Within DFT (PBEsol), ordered Cd0.5Hg0.5Se0.5S0.5 [#160] (superlattice with 1/1 periodicity) is found to have a density of states within about 0.4 eV of the Fermi energy of 0.387 states/eV per atom.
ordered RuSi0.5Ge0.5 [#164] (superlattice with 3/3 periodicity) was studied in DFT (PBEsol), where its density of states within about 0.4 eV of the Fermi energy equals 0.230 states/eV per atom.
Ta4ReWMn2 [#25] was studied in PBEsol+DMFT, where its maximum long-time d-shell magnetic moment in the paramagnetic phase equals 0.158 μ_B, its largest instantaneous d-shell magnetic moment equals 1.816 μ_B and its mass enhancement m*/m equals 1.149.
LaFePdSb2 [P4/nmm] was studied in LAK (remark: doubtful: it includes the strain energy of another functional's geometry), where its formation energy per atom equals -0.38 eV per atom.
dysprosium orthoarsenate (DyAsO4) [#141] was studied in MACE-MPA-0 (machine-learned potential), where its cell volume per atom equals 13.6 A^3/atom. In experiments on it, the volume is 13.10 Å³/atom (diffraction).
HfSn2 [#63] was studied in DFT (r2SCAN), where its lattice parameter a equals 4.128 angstrom, its b equals 15.68 angstrom, its lattice constant c equals 4.202 angstrom, its D_calc equals 10.16 g/cm3, its mean distance to the closest neighbouring atom equals 2.969 angstrom and its mean Sn–neighbor distance (12 nearest neighbors) equals 3.219 angstrom.
Within hybrid DFT (HSE06), YGaSiGe [#123] (superlattice with 2/2 periodicity) is found to have a formation energy per atom of -0.39 eV per atom.
Within DFT (PBEsol), SrEuCa2Mg2P2As2 [#8] (superlattice with 1/1 periodicity) is found to have a formation energy per atom of -1.10 eV per atom.
ordered CaMg2Se1.5S1.5 [#13] (superlattice with 2/2 periodicity) was studied in DFT (PBEsol), where its hole eff. mass (directional harmonic avg.) equals 0.449 m_0.
Within LDA+U, CsMnBr3 [P63/mmc] (remark: not the ground state) is found to have a magnetization M of 1.00 Bohr magnetons per atom.
AgAlGaS3Br [#6] (superlattice with 2/2 periodicity) was studied in r2SCANh, where its calculated energy band gap equals 2.68 eV.
Within WC, In2N [#186] is found to have a density of states within about 0.4 eV of the Fermi energy of 0.258 states/eV per atom.
Ga2AlInO4 [R-3m] (1 + 1 superlattice) was studied in DFT (LDA) (remark: doubtful: it includes the strain energy of another functional's geometry), where its formation energy per atom equals -1.91 eV per atom.
Within HSE06+D3, HfTiS4 [P-3m1] (3 + 3 superlattice) is found to have an electron effective mass m* of 0.91 m_0.
Hf2Sn2S2Se5Te [P3m1] (4 + 4 superlattice) was studied in DFT (LDA) (remark: doubtful: it includes the strain energy of another functional's geometry), where its formation energy per atom equals -0.87 eV per atom.
Within DFT (r2SCAN), ordered YSn0.5Ge0.5 [#12] (superlattice with 2/2 periodicity) is found to have a cell volume per atom of 25.1 A^3/atom.